B2 NiAl [Pm-3m] (+0.75% biaxial strain in the (001) plane) was studied in EAM (force field) (remark: without LO-TO splitting), where its highest phonon wavenumber at q = 0 (without LO–TO splitting) equals 322 1/cm.
Within GFN1-xTB (tight binding), Sn₄PbSi₃ [Pmm2] (remark: without LO-TO splitting) is found to have a highest phonon wavenumber at q = 0 (without LO–TO splitting) of 401 1/cm.
Within PET-OMat-S (machine-learned potential), Al₂Cu [P3̄m1] ((0001) plane strained biaxially by +1%) (remark: without LO-TO splitting) is found to have a highest phonon wavenumber at q = 0 (without LO–TO splitting) of 330 1/cm.
rutile SnO₂ ((001) plane strained biaxially by +2%) was studied in SevenNet-l3i5 (machine-learned potential) (remark: without LO-TO splitting), where its highest phonon wavenumber at q = 0 (without LO–TO splitting) equals 691 1/cm. In experiments on unstrained SnO2 (rutile (cassiterite), P42/mnm), the highest zone-centre phonon is 773 cm⁻¹ (Raman).